First-principles data

RuLaLi$_2$O$_6$ (space group No. 225) by DFT-r2SCAN → cell volume per atom 14.8 Å³/atom
Pd$_5$ReGe (space group No. 123) by PET-OMat-S (machine-learned potential) → polycrystalline shear modulus in the Voigt-Reuss-Hill approximation 57.13 GPa, Hill Young's modulus E$_H$ 154.4 GPa, elastic tensor component C$_{11}$ 226.2 GPa, elastic tensor component C$_{12}$ 158.8 GPa, elastic tensor component C$_{13}$ 142.1 GPa, elastic tensor component C$_{33}$ 224.8 GPa
Li2SnF6 (space group P321), -1% biaxial strain in the (10-10) plane by DFT-HSE06 (remark: doubtful: the cell isn't fully relaxed) → electron effective mass 0.75 m_0
Pt$_3$NiO$_8$ (space group No. 164), +2.25% isotropic strain within the (0001) plane by rev-vdW-DF2 → cell volume per atom 11.5 Å³/atom
OsMoKO$_6$ (space group No. 149), fixed KCrOsO$_6$ cell by DFT-HSE06 → net spin moment 0.33 Bohr magnetons per atom
PbCaBa (space group No. 62), -0.5% isotropic strain within the (100) plane by DFT-r2SCAN → cell volume per atom 38.7 Å³/atom
EuCuBi (space group P63/mmc) by DFT-HSE06 → net spin moment 2.34 Bohr magnetons per atom [experimental value: saturation moment per atom 2.383 μB (hexagonal ZrBeSi-type, single crystal, in a saturating field, in the basal plane, 2 K, isothermal magnetisation up to 16 T)]
PtMoSe4 (space group C2/m) by rev-vdW-DF2 → E$_{form}$ -0.27 eV atom⁻¹